We ran DFT (PBE) on Y2InGaAl2N6 [P1, #1] and found that its electron effective mass is 0.37 electron masses.
We ran DFT (PBE) on a neutral O vacancy (site 1 of 5) in LiHFePO5 [P-1] (36-atom cell) (remark: not the ground state) and found that its mean outward shift of the defect site's first shell of neighbours is -1.218 Å and its largest shift of a host atom is 1.227 Å.
When In2SiGeO7 [Imma, #74] is calculated with DFT (PBE), the transverse speed of sound in a polycrystal is 3.558 km/s and the elastic Debye temperature is 543.7 K.
We ran HSE06 hybrid DFT on a chalcopyrite cadmium germanium arsenide(110) slab (6.4 Å thick film) and found that its computed band gap is 1.05 eV. Measurements on bulk CdGeAs2 (I-42d) find a band gap of 0.56 eV (295 K, infrared transmission).